How well do first-principles methods describe C4H17B11 (P21/m)?

Volume. Calculations give 8.53 Å³/atom with r2SCAN+rVV10. In the lab it is 9.33 Å³/atom (293 K, diffraction).